{"compound": "hexagonal SrHgSi", "space_group": "#194", "method": "HSE06 hybrid DFT", "calculated band gap [eV]": 0.00}
{"compound": "CaNiSn2Ge", "space_group": "I4mm", "method": "MACE-MPA-0 (machine-learned potential)", "bulk modulus B_0 [GPa]": 59}
{"compound": "tetragonal AcSBr", "space_group": "#129", "system": "+1.2% uniaxial strain along [001]", "method": "r2SCANh", "calculated band gap [eV]": 4.19}
{"compound": "cubic CsSrIrH6", "space_group": "#216", "system": "on the lattice of CsBaIrH6", "method": "r2SCAN meta-GGA", "low-frequency dielectric constant": 18.4}
{"compound": "La4GeP", "space_group": "P4/mmm", "method": "PET-MAD-S 1.6 (machine-learned potential)", "lowest ω_opt(Γ) (< 0 if imaginary) [cm⁻¹]": 37.40}
{"compound": "MgS", "space_group": "P42/mnm", "system": "-1% biaxial strain in the (110) plane", "experiment": "unstrained MgS (Fm-3m): volume = 17.61 Å³/atom (diffraction)", "method": "r2SCAN meta-GGA", "V/N [Å3/atom]": 23.3}
{"compound": "rhombohedral Ba2ScBiO6", "space_group": "#148", "system": "-1% biaxial strain in the (0001) plane", "method": "WC", "calculated smallest direct gap [eV]": 2.102}
{"compound": "trigonal La2Ag2SiZn", "space_group": "#156", "method": "GGA-PBEsol", "V/N [Å3/atom]": 23.1}